First-principles data

Task: estimate the DFT (r2SCAN) result for neutral W on the Mo site in hexagonal WMo2TaN4 (tungsten molybdenum tantalum nitride) (P-6m2) (32-atom supercell).
Answer: average nearest-neighbor outward relaxation at the defect site -0.014 angstrom and maximum host-atom displacement 0.048 angstrom

Q: What does SCAN give for trigonal HgZnSeTe (P3m1) (remark: doubtful: it includes the strain energy of another functional's geometry)?
A: The formation energy per atom is -0.36 eV/atom.

Q: What does PET-OMat-S (machine-learned potential) give for a neutral Si vacancy (site 2 of 6) in trigonal Si6Ge5Sn (P3m1) (36-atom supercell, referenced to the pure elements)?
A: The ΔEf is 0.24 eV.

Q: What does DFT (LDA) give for a neutral Cu vacancy (site 6 of 6) in monoclinic intermetallic Ag7Cu6Al (Pm) (28-atom supercell, referenced to the pure elements) (remark: doubtful: it includes the strain energy of another functional's geometry)?
A: The ΔEf is 0.85 eV.

Q: What does PET-OMAD-S (machine-learned potential) give for orthorhombic ordered Ga0.6Al0.4Sb (Imm2)?
A: The formation energy per atom is -0.12 eV/atom.

Task: estimate the hybrid DFT (HSE06) result for a neutral H interstitial in K6Si2O7 (P21/c) (30-atom cell).
Answer: computed widest band gap in the vicinity of the Fermi level 4.091 eV and computed HOMO-LUMO energy gap ΔEHL 0.000 eV

Task: estimate the DFT (PBE) result for HfGeSi4N8 (I-4).
Answer: computed E_gap 2.36 eV

Q: What does DFT (PBEsol) give for rhombohedral MgZnTi2O6 (magnesium zinc titanium oxide) (R3) (remark: doubtful: it includes the strain energy of another functional's geometry)?
A: The energy of mixing ΔE_mix (reference states: ZnTiO3 and MgTiO3, both in space group R-3) is -2.524 meV atom⁻¹.

Q: What does DFT (PBEsol) give for a (0001) slab of hexagonal Gd2O3 (17.5 Å thick layer)?
A: The maximum atom-resolved spin moment is 6.778 Bohr magnetons.

Q: What does rev-vdW-DF2 give for monoclinic ZrSSe (C2/m)?
A: The orientationally averaged effective hole mass (harmonic average) is 0.368 m_e.

Task: estimate the DFT (PBE) result for Ga2NAs (C2/m).
Answer: mean density of states in a window of roughly ±0.2 eV centred on EF 0.117 states/eV per atom

Task: estimate the DFT (PBEsol) result for orthorhombic Pb2LaNbS6 (lead lanthanum niobium sulfide) (Pmm2).
Answer: crystallographic density Dx 4.867 g/cm^3, average nearest-neighbor distance ⟨dNN⟩ 2.504 angstrom, unit cell dimension a 4.834 angstrom, b-axis lattice constant 9.399 angstrom, c-axis lattice parameter 6.297 angstrom and average distance between each S atom and its closest neighbour 2.467 angstrom

Task: estimate the DFT (PBE) result for a (100) slab of monoclinic HfTiGeSi3 (C2) (6.5 Å thick layer) (remark: doubtful).
Answer: mean density of states in a window of roughly ±0.2 eV centred on EF 0.573 states/eV per atom

Q: What does DFT (r2SCAN) give for a neutral Li-on-C antisite in LiC (Immm) (32-atom cell)?
A: The M_tot per cell is 1 Bohr magnetons and the maximum atom-resolved spin moment is 0.398 Bohr magnetons.

Q: What does DFT (PBEsol) give for baddeleyite (ZrO2)?
A: The unit cell dimension a is 5.131 angstrom, the b-axis lattice constant is 5.215 angstrom, the c-axis lattice parameter is 5.297 angstrom, the crystallographic density Dx is 5.856 g/cm^3, the average nearest-neighbor distance ⟨dNN⟩ is 2.084 angstrom and the ∠(a, c) of the conventional cell is 99.59 deg.
In the lab, it shows a = 5.148, b = 5.203, c = 5.316 Å (on the paper's own axes) and a density of 5.68 g/cm³ (α).

Task: estimate the r2SCAN+rVV10 result for a two-dimensional crystal of 3R-MoSe2 (R3m) (1 monolayer).
Answer: cleavage energy 0.35 J/m^2

Q: What does HSEsol give for a (0001) slab of beta-Si3N4 (P6_3/m) (5.9 Å thick layer)?
A: The electron affinity χ is 3.51 eV.
In the lab, Si3N4 (amorphous) shows an electron affinity of 2 eV.

Q: What does DFT (PBE) give for neutral Pd on the Hg site in potarite (PdHg) (P4/mmm) (in the palladium-rich limit, using a cell of 32 atoms)?
A: The ΔEf is -0.43 eV.

Task: estimate the DFT (LDA) result for a sheet of FeS (P4/nmm) (2 layers) (remark: doubtful).
Answer: cleavage energy 0.28 J/m^2

Task: estimate the DFT (PBE) result for a (10-10) slab of trigonal VMoN2 (vanadium molybdenum nitride) (P-3m1) (9.6 Å thick layer).
Answer: computed E_gap 0.00 eV

Task: estimate the DFT (r2SCAN) result for a (001) slab of monoclinic PdP2 (palladium phosphide) (C2/c) (12.4 Å thick layer).
Answer: work function φ 5.13 eV

Q: What does HSE06@PBE give for a two-dimensional crystal of monoclinic GeP (C2/m) (1 monolayer)?
A: The computed minimum direct band gap is 2.483 eV.
In experiments on bulk GeP (C2/m), the band gap is 0.9 eV.

Q: What does DFT (r2SCAN) give for a neutral Fe-on-Sb antisite in half-Heusler TaFeSb (F-43m) (24-atom cell)?
A: The average nearest-neighbor outward relaxation at the defect site is -0.057 angstrom and the maximum host-atom displacement is 0.057 angstrom.

Q: What does DFT (PBEsol) give for a (100) slab of tetragonal YMnSi (yttrium manganese silicide) (P4/nmm) (3.9 Å thick layer) (remark: doubtful)?
A: The mean density of states in a window of roughly ±0.2 eV centred on EF is 0.544 states/eV per atom and the spin polarisation near the Fermi level is -29.44 %.